DFT results

## orthorhombic titanium oxide TiO$_2$ (Pna2$_1$)
GGA-PBEsol results
remark: without LO-TO splitting
ω$_{max}$(Γ): 995 cm^-1
measured: TiO2 (rutile, P42/mnm): highest zone-centre phonon = 826 cm⁻¹ (Raman)

## tetragonal barium cobalt nickel phosphide BaCoNiP$_2$ (I$\bar{4}$m2)
GGA-PBEsol results
mean atomic volume: 17.4 Å3/atom

## rhombohedral nickel aluminum hydride NiAlH$_6$ (R$\bar{3}$)
PBEsol+SOC results
electronic DOS in a window of about ±0.2 eV centered on the Fermi energy: 0.138 states/eV per atom

## Sr2SH2 (I4/mmm)
r²SCAN results
density: 3.666 g/cm3
mean nearest-neighbour (NN) spacing: 2.586 Å
a: 3.855 Å
c lattice constant: 12.76 Å
mean distance between the sulfur site and the 20 closest atoms: 3.550 Å

## tetragonal Hf$_4$PdAl intermetallic (I422)
PET-OMat-S (machine-learned potential) results
mean atomic volume: 20.0 Å3/atom

## tetragonal BiOPSr$_4$ (I4mm)
r2SCAN+D3(BJ) results
remark: doubtful: it includes the strain energy of another functional's geometry
E$_f$: -1.78 eV per atom

## monoclinic Ru$_2$Co$_2$Ni intermetallic (P2/m)
MACE-MPA-0 (machine-learned potential) results
polycrystalline transverse sound velocity: 3.575 km/s
Debye temperature Θ$_D$ from the average sound velocity: 511.2 K

## tetragonal Ti$_4$RhPd intermetallic (P4/mmm)
WC results
E$_f$: -0.55 eV per atom

## hexagonal lutetium copper oxide LuCuO$_2$ (P6$_3$/mmc), under biaxial strain of -1% in the (10$\bar{1}$0) plane
r2SCAN+D3(BJ)-ATM results
ΔE vs. the undeformed cell: 2.715 meV atom⁻¹
direction-averaged in-plane stress σ$_{ip}$ (positive for tension): -3.058 GPa

## trigonal Al$_2$AsB$_2$P$_3$ (P3m1)
PET-OMat-S (machine-learned potential) results
C$_{44}$: 60.55 GPa
Poisson's ratio (Voigt–Reuss–Hill average): 0.220
hardness (Vickers, empirical estimate): 10.37 GPa
v$_L$ (polycrystal): 7.971 km/s
polycrystalline transverse sound velocity: 4.777 km/s
Debye temperature Θ$_D$ from the average sound velocity: 614.4 K

## monoclinic Hg$_2$SSe (C2/m)
r²SCAN results
E$_f$: -0.16 eV per atom

## Fe7Ga (I4/mmm)
HSE06 results
calculated band gap: 0.00 eV

## hexagonal ScRh$_3$ intermetallic (P6$_3$/mmc)
LDA results
remark: without LO-TO splitting
ω$_{max}$(Γ): 260 cm^-1

## trigonal S$_7$SeTa$_2$W$_2$ (P3m1)
HSE06+D3(BJ) results
E$_f$: -1.08 eV per atom

## SrNiBr6 (R-3m)
r²SCAN results
E$_f$: -1.16 eV per atom

## Ta (Im-3m)
r²SCAN results
e-ph coupling constant: 1.015
electron mean free path λ (300 K): 3.362 nm
measured: electron–phonon coupling constant = 0.7 (tunnelling)

## rhombohedral Mn$_3$Fe$_5$ intermetallic (R32)
optB88-vdW results
magnetic moment per atom: 2.39 Bohr magnetons per atom

## cubic Fe$_2$Pd intermetallic (Fd$\bar{3}$m)
r²SCAN results
mean atomic volume: 13.1 Å3/atom

## tetragonal Se$_2$Si (I$\bar{4}$2d)
rSCAN results
remark: doubtful: it includes the strain energy of another functional's geometry
E$_f$: -0.50 eV per atom
measured: Se2Si (phase not stated): formation enthalpy = -177.6 kJ/mol (single crystal, 298.15 K, fluorine combustion calorimetry)

## zircon-type YAsO4 (I41/amd)
r²SCAN results
C$_{44}$: 65.96 GPa
maximum zone-centre vibrational frequency of the computational cell: 895.2 cm^-1
Poisson's ratio (Voigt–Reuss–Hill average): 0.315
v$_L$ (polycrystal): 6.779 km/s
polycrystalline transverse sound velocity: 3.522 km/s
Debye temperature Θ$_D$ from the average sound velocity: 497.1 K

## tetragonal Ge$_3$O$_8$Si (P$\bar{4}$)
HSE06 results
calculated lowest direct bandgap: 6.199 eV

## MgH4O2Cl2 (C2/m)
DD-r2SCANH results
calculated band gap: 9.21 eV

## orthorhombic B$_3$P$_2$Sb (Imm2), +2.4% axial strain in the [100] direction
HSE06 results
calculated lowest direct bandgap: 1.503 eV

## tetragonal MgPtCu$_2$ intermetallic (P4/mmm)
LDA results
electronic DOS in a window of about ±0.2 eV centered on the Fermi energy: 0.201 states/eV per atom
average Fermi velocity: 8.704 10⁵ m/s

## monoclinic copper aluminum gallium sulfide Cu$_4$AlGaS$_6$ (Cm), under biaxial strain of +2.4% in the (001) plane
r²SCAN results
mean atomic volume: 18.7 Å3/atom

## orthorhombic MnLi$_5$ intermetallic (Cmmm)
HSE06 results
remark: not the ground state; doubtful: it relaxed to a cell whose proportions differ from the given one's by over 8%
mean atomic volume: 19.5 Å3/atom

## tetragonal Sc$_4$IrZn$_3$ intermetallic (P4/mmm)
HSE06 results
K$_0$: 97 GPa

## tetragonal Mo$_2$NbIr intermetallic (P4$_2$/mmc)
HSE06 results
remark: doubtful: it includes the strain energy of another functional's geometry
E$_f$: -0.20 eV per atom

## orthorhombic calcium zinc arsenide Ca$_2$ZnAs$_2$ (Cmc2$_1$)
r²SCAN results
effective mass of electrons: 0.33 m_0

## monoclinic O$_4$TeZn (P2/c), under 8 GPa
GGA-PBEsol results
mean atomic volume: 10.6 Å3/atom

## CaZnGa3 (I-4m2)
PET-OMat-S (machine-learned potential) results
K$_0$: 51 GPa

## BaCu4P2 (R-3m)
MACE-MPA-0 (machine-learned potential) results
C$_{44}$: 37.59 GPa
Poisson's ratio (Voigt–Reuss–Hill average): 0.337
v$_L$ (polycrystal): 4.424 km/s
polycrystalline transverse sound velocity: 2.194 km/s
Debye temperature Θ$_D$ from the average sound velocity: 285.2 K